Simulation summary

## intermetallic HfRh5 [Cmmm], at 8 GPa
r2SCAN results
density of electronic states g(E) within roughly 0.2 eV on either side of the Fermi level: 1.021 states/eV per atom

## bismuth titanium oxide (BiTiO3) [P6_3/mmc]
r2SCAN results
density of electronic states g(E) within roughly 0.2 eV on either side of the Fermi level: 0.534 states/eV per atom

## HfWTi2Si4 [Pmm2], at 6 GPa
PBEsol results
density of electronic states g(E) within roughly 0.2 eV on either side of the Fermi level: 0.448 states/eV per atom

## Nb5Mn4Co [P4/mmm]
PET-OMat-S (machine-learned potential) results
atomic volume: 15 Å3/atom

## sodium indium oxide (NaInO2) [R-3m]
PBEsol+D3 results
enthalpy of formation: -1.9 eV/atom

## strontium copper fluoride (SrCu6F8) [R-3], +1.5% biaxial strain in the (0001) plane
evGW0@r²SCAN results
calculated E_gap: 1.9 eV

## intermetallic Ag3Rh3Ir6Al4 [Cm], at 2 GPa
r²SCAN+SOC results
density of electronic states g(E) within roughly 0.4 eV on either side of the Fermi level: 0.780 states/eV per atom

## W2CrMn [Fm-3m]
HSE06 results
enthalpy of formation: 0.7 eV/atom

## RuNiAl2 [P4/mmm], +3% biaxial strain in the (100) plane, other dimensions held
PBEsol results
density of electronic states g(E) within roughly 0.2 eV on either side of the Fermi level: 0.284 states/eV per atom
mean Fermi speed: 5.409 10⁵ m/s
energy relative to the unstrained structure: 30.32 meV atom⁻¹
half-trace of the in-plane stress tensor (compression negative): 12.24 GPa

## wilkmanite (Ni3Se4) [C2/m]
PBEsol results
atomic volume: 16 Å3/atom
measured: volume = 16.79 Å³/atom (diffraction)

## Al5N2PAs2 [R3m], R3m order with 10% unlike pairs
PBEsol results
energy difference ΔE with respect to the R3m arrangement having 20% dissimilar-atom pairs: -0.997 meV atom⁻¹

## LiRuO3 [R-3]
r2SCAN results
atomic volume: 11 Å3/atom

## indium aluminum arsenide (InAl2As3) [Cc]
mBJ results
calculated E_gap: 2.0 eV

## Sn3S2Se2Te2 [P3m1]
PBEsol+SOC results
density of electronic states g(E) within roughly 0.2 eV on either side of the Fermi level: 0.246 states/eV per atom

## cadmium magnesium sulfide (CdMg3S4) [Pmm2]
PBEsol results
median optical excitation energy: 6.433 eV

## gold copper telluride (AuCuTe) [Cmcm]
MACE-MPA-0 (machine-learned potential) results
enthalpy of formation: 0.0 eV/atom

## H4FeO2Br2 [C2/m], spins up-up-down-down
HSE06 results
remark: doubtful: the run may have ended in a false, metastable or unconverged electronic or spin state
maximum local spin moment: 3.642 μB

## pyrite-type PtN2
N12 results
atomic volume: 9 Å3/atom

## C11H12FIN4O3 [P1], at 2 GPa
r²SCAN+D3(BJ) results
atomic volume: 9 Å3/atom
measured: C11H12FIN4O3 (P1) at ambient pressure: volume = 10.30 Å³/atom (293 K, diffraction)

## BaSeCl [Immm]
HSE06 results
atomic volume: 34 Å3/atom

## A15 Nb3Al
r²SCAN+SOC results
density of electronic states g(E) within roughly 0.2 eV on either side of the Fermi level: 1.492 states/eV per atom

## manganese copper sulfide (MnCu4S5) [I-4]
BEEF-vdW results
atomic volume: 18 Å3/atom

## Mg2CdSnSe4 [Pmm2]
PBEsol results
remark: without LO-TO splitting
top zone-centre optical mode: 232 1/cm

## Ag5Al4 [Immm]
EAM (force field) results
VRH shear modulus G: 29.61 GPa
Hill Young's modulus EH: 81.33 GPa
C11: 157.9 GPa
C12: 72.64 GPa
C13: 93.28 GPa
C33: 129.1 GPa

## Co2Pd2Ni3 [Cm], +3% shear strain between [010] and [100]
HSE06 results
net magnetic moment μ: 1.0 μB per atom

## indium selenide (In2Se) [Pnnm], at 8 GPa
PBEsol results
density of electronic states g(E) within roughly 0.4 eV on either side of the Fermi level: 0.293 states/eV per atom

## Ti2Cu3 [P4/nmm], +1.2% biaxial strain in the (001) plane
PBEsol results
net magnetic moment μ: 0.1 μB per atom

## intermetallic MnGaAl2 [I4/mmm]
HSE12s results
net magnetic moment μ: 1.0 μB per atom

## CsRbK2Pt2Te4 [C2], +0.5% biaxial strain in the (010) plane
PET-OMat-S (machine-learned potential) results
atomic volume: 36 Å3/atom

## CaTeSe2 [P4mm], on the lattice of BaTeSe2
PBEsol results
C11: 76.00 GPa
C12: 42.70 GPa
C13: -18.83 GPa
C33: 2.59 GPa
C44: -13.87 GPa

## C6H5NO3 [P2_1/m], at 2 GPa
r²SCAN+D3(BJ) results
calculated E_gap: 2.7 eV

## intermetallic La12PdAuIn4 [P-62m], -0.75% biaxial strain in the (0001) plane
PET-OMat-S (machine-learned potential) results
atomic volume: 32 Å3/atom